Computed values

Crystal  Symmetry  System  experiment  Functional  Result
Lu$_{2}$BiO$_{2}$  No. 164  -  -  r²SCAN+rVV10  volume 18.1 Å³/atom
Zr$_{2}$CO  No. 186  -  -  r2SCAN  shear modulus 135 GPa; Young's modulus 334 GPa
Cs$_{2}$HfS$_{4}$  No. 63  -  -  r²SCAN+rVV10  calculated band gap 1.84 eV
monoclinic LiVO$_{3}$  -  -  band gap 3.1 eV (powder, 295 K, diffuse reflectance)  r²SCAN+U  calculated band gap 3.46 eV
K$_{27}$Li$_{5}$Si$_{32}$  No. 146  -  -  HSE06  calculated least direct gap 2.20 eV; density 1.69 g/cm³; energy above competing phases 15 meV/atom
(001)-oriented Mn$_{3}$Sc$_{4}$Cr$_{2}$O$_{12}$ surface  No. 141  -  -  r2SCAN  adsorption energy of whole H2 in r2SCAN -0.10 eV
(121)-oriented MgThO$_{3}$ surface  No. 62  -  -  r2SCAN  surface energy 1.29 J/m2
Hf$_{2}$TaNbC$_{4}$  No. 119  -  -  r2SCAN  volume 11.8 Å³/atom
Ni3Ga3Ge2  R3m  (11-20) surface, no spin  -  r2SCAN  surface energy 1.19 J/m2
Ba2In2Si3O10S  Pca21  -  -  r2SCAN  shear modulus 45 GPa; Young's modulus 115 GPa
zinc-blende HgSe  F-43m  -  formation enthalpy -43.3 kJ/mol  r²SCAN+rVV10  formation energy -0.23 eV/atom
CuMoO$_{4}$  No. 63  -  CuMoO4 (P-1): volume 12.68 Å³/atom (diffraction)  r2SCAN  volume 13.0 Å³/atom
KCu$_{2}$Sb  No. 164  -  -  vdW-DF3-opt2  magnetic moment 0.00 μB/atom
AlMoSb$_{11}$As$_{11}$Te$_{36}$  No. 1  -  -  r²SCAN+rVV10  bulk modulus 24 GPa
RhIrPt  No. 164  -  -  r2SCAN  volume 14.4 Å³/atom
Sc$_{3}$Ta$_{3}$Ru$_{8}$Sn$_{2}$  No. 221  -  -  r²SCAN+rVV10  volume 15.8 Å³/atom